## BiAsSeTe2 [R3m], sheet, 2 layers
r2SCAN results
remark: doubtful
VBM depth below vacuum: 4.92 eV

## W3Se4S2, free-standing 2D crystal
HSE06 results
remark: doubtful: it includes the strain energy of another functional's geometry
enthalpy of mixing from the two-dimensional end members WS2 and WSe2 of the same structure type: -1.212 meV per atom

## AlInPSb [R3m, rhombohedral], (11-20) facet, thickness t = 6.4 Å
HSE06@PBE results
VBM depth below vacuum: 5.43 eV

## Au2Pd [I4/mmm, tetragonal], (001) facet, thickness t = 11.8 Å
PET-MAD-S 1.6 (machine-learned potential) results
specific surface energy: 1.08 J/m²

## CuPt-ordered Ga0.5Al0.5As, (11-20) facet, thickness t = 4.0 Å
PBEsol results
VBM depth below vacuum: 5.44 eV

## Al2Hf3Ca3C2 [P-4m2, tetragonal], W_Hf center (12-fold site), with 16.7% tungsten
PBE results
mean density of states in a window of roughly ±0.4 eV centred on EF: 0.461 states/eV per atom

## MgBi2O6 [P42/mnm], (100) surface, 4.9 Å film
r2SCAN0 results
calculated direct gap Eg,dir: 3.151 eV
lab value: MgBi2O6 (P42/mnm): band gap = 1.8 eV (approximate, n-type conducting)

## SbPO4 [P2_1/m, monoclinic], free-standing 2D crystal, layer count 2
PBE+D3(BJ) results
VBM depth below vacuum: 6.46 eV

## ordered MoS1.5Se0.5 [C2/m, monoclinic], free-standing 2D crystal, 1 layer thick
PBE+D3(BJ) results
hole eff. mass (directional harmonic avg.): 0.613 m0

## Zn2SiGeAs4 [I-4, tetragonal], neutral Si_Ge center, pure-element reservoirs, 40-atom supercell
revPBE+D3(BJ) results
remark: doubtful: it includes the strain energy of another functional's geometry
E_form: -0.11 eV

## α-SnSe [Pnma, orthorhombic], free-standing 2D crystal, layer count 2
PBE0@PBE results
VBM depth below vacuum: 4.83 eV
lab value: SnSe (orthorhombic (GeS-type, Pnma)): ionisation energy = 4.92 eV ((100) face, XPS secondary cut-off)

## MnFe2Co [P4mm], (110) surface, 3.9 Å film
PET-OMat-S (machine-learned potential) results
specific surface energy: 2.45 J/m²